Crystal	Space group	System	measured	Theory	Remark	Result
CCOC (Ca2CuO2Cl2)	I4/mmm	-	-	r²SCAN	-	electronic DOS in a window of about ±0.2 eV centered on the Fermi energy 0.120 states/eV per atom
hexagonal niobium diboride	-	+3.6% biaxial strain in the (10-10) plane	-	DFT-LDA	-	electronic DOS in a window of about ±0.2 eV centered on the Fermi energy 0.366 states/eV per atom; mean Fermi speed 7.767 10⁵ m/s; E(ε) − E(0) 45.81 meV atom⁻¹; average in-plane stress (σxx + σyy)/2 (tensile > 0) 21.31 GPa
AlAg2BaSe4	I-42m	-	-	HSE	-	electronic DOS in a window of about ±0.2 eV centered on the Fermi energy 0.324 states/eV per atom
Pd6CoMn2	Fmmm	-	-	GGA-PBEsol	-	electronic DOS in a window of about ±0.2 eV centered on the Fermi energy 0.961 states/eV per atom; spin polarization ratio near the Fermi energy -4.13 %; largest local spin magnetic moment μ_spin 3.578 μ_B
AgNiY	Pmma	-	-	rSCAN	-	electronic DOS in a window of about ±0.2 eV centered on the Fermi energy 0.714 states/eV per atom
Pb2SnHgTe4	P2/m	-	-	DFT-LDA	-	electronic DOS in a window of about ±0.2 eV centered on the Fermi energy 0.267 states/eV per atom
GaNi5P	P4/mmm	on the lattice of Pd5GaP	-	HSE	-	electronic DOS in a window of about ±0.2 eV centered on the Fermi energy 0.152 states/eV per atom; Hill shear modulus 32.76 GPa; VRH Young's modulus 72.53 GPa; C11 78.49 GPa; C12 30.52 GPa; C13 0.11 GPa
Mn5WTi4	P4/mmm	-	-	GGA-PBEsol	-	electronic DOS in a window of about ±0.2 eV centered on the Fermi energy 0.914 states/eV per atom; spin polarization ratio near the Fermi energy -22.85 %; largest local spin magnetic moment μ_spin 0.794 μ_B
MnCo3	P-6m2	-	Co0.75Mn0.25 (alloy, Fm-3m): ordered moment 0.6 μB (for Co, average moment)	GGA-PBEsol	doubtful	electronic DOS in a window of about ±0.2 eV centered on the Fermi energy 1.384 states/eV per atom; mean Fermi speed 2.664 10⁵ m/s; spin polarization ratio near the Fermi energy 6.36 %; largest local spin magnetic moment μ_spin 1.433 μ_B; magnetocrystalline anisotropy energy (MAE, easy axis positive) 0.021 meV atom⁻¹; MAE density (easy axis if positive) 0.337 MJ/m³
Ti5Si	R32	at 2.5 GPa	-	v2-sregTM	-	electronic DOS in a window of about ±0.2 eV centered on the Fermi energy 0.878 states/eV per atom
Sc4AsS4	C2/m	+4.5% uniaxial strain along [100]	-	GGA-PBEsol	-	electronic DOS in a window of about ±0.2 eV centered on the Fermi energy 0.267 states/eV per atom; E(ε) − E(0) 11.93 meV atom⁻¹; uniaxial stress (tension positive) 4.288 GPa
ordered Mg0.5Zn0.5Pt3	Fm-3m	-1.6% biaxial strain in the (111) plane	-	HISS	-	electronic DOS in a window of about ±0.2 eV centered on the Fermi energy 0.602 states/eV per atom; E(ε) − E(0) 10.95 meV atom⁻¹; average in-plane stress (σxx + σyy)/2 (tensile > 0) -7.790 GPa
BiAg3Te4	C2/m	-	-	HSE	-	electronic DOS in a window of about ±0.2 eV centered on the Fermi energy 0.293 states/eV per atom
PtZrSe2Te2	P-3m1	-	-	optB88-vdW	-	electronic DOS in a window of about ±0.2 eV centered on the Fermi energy 0.305 states/eV per atom
Al2NiLu	Cmcm	-	-	GGA-PBEsol	-	electronic DOS in a window of about ±0.2 eV centered on the Fermi energy 0.434 states/eV per atom
ordered CdSnS0.5Te1.5	Pmmm	-	-	TASK	-	electronic DOS in a window of about ±0.2 eV centered on the Fermi energy 0.141 states/eV per atom